With DFT-HSE06, we obtain for BaAgGa₃ (I4mm) (+2.4% (001) biaxial strain) (remark: without LO-TO splitting) an ω_max(Γ) of 167 cm^-1.

With rVV10, we obtain for VClBr₃ (Pmn2₁) (external pressure of 3 GPa) a density of states within about 0.2 eV of the Fermi energy of 0.848 states/eV per atom, a spin polarization near the Fermi level of 100 % and a largest atomic spin magnetic moment of 0.932 μB.

Calculations on Y₆Sb₃AsSe₂ (C2) with DFT-PBEsol yield a heat of formation of -1.51 eV per atom.

With HSE12s, we obtain for CaNiPdSi₂ (I4̄m2) an elastic stiffness coefficient c33 of 181.9 GPa, an elastic stiffness coefficient c44 of 57.02 GPa, a Poisson's ratio (Voigt–Reuss–Hill average) of 0.310, a polycrystalline longitudinal sound velocity of 5.794 km/s, a polycrystalline shear wave velocity of 3.038 km/s and a Debye temperature from elastic constants of 399.2 K.

Calculations on Ti₄C₂GeZn (P6̄m2) (keeping the Ti₄C₂GeSn lattice) with DFT-PBEsol yield a bulk resistivity at room temperature of 26.0 uOhm cm.

With BLYP+SOC, we obtain for PtNO₂F₆ (Cmmm) (external pressure of 6 GPa) (remark: doubtful: the run may have ended in a false, metastable or unconverged electronic or spin state) a net magnetic moment μ of 0.01 Bohr magnetons per atom.

With PET-OMAD-S (machine-learned potential), we obtain for InAl₂GaP₂Sb₂ (Pm) (keeping the InAl₂GaAs₂Sb₂ lattice) (remark: without LO-TO splitting) an ω_max(Γ) of 390 cm^-1.

With DFT-PBEsol, we obtain for Mg₄CdS₅ (I4̄m2) an elastic stiffness coefficient c13 of 52.56 GPa, an elastic stiffness coefficient c33 of 69.70 GPa, an elastic stiffness coefficient c44 of 27.32 GPa, a Poisson's ratio (Voigt–Reuss–Hill average) of 0.362, a polycrystalline longitudinal sound velocity of 5.567 km/s and a polycrystalline shear wave velocity of 2.590 km/s.

With PET-MAD-S 1.6 (machine-learned potential), we obtain for TaVN₂ (Pmn2₁) a lowest zone-center optical phonon frequency (negative if imaginary) of 114.5 cm^-1.

With DFT-r2SCAN, we obtain for BaSnO₃ (C2/m) an average distance from the Ba site to its 6 nearest neighbors of 2.706 Å.

Experimentally, BN (P63/mmc) has a volume of 9.04 Å³/atom (diffraction). With GFN1-xTB (tight binding), we obtain for h-BN (P6₃/mmc) a volume of 9.3 Å³ per atom.

With DFT-PBEsol, we obtain for NaGaGeSeS3 (P1) a static relative permittivity of 8.5.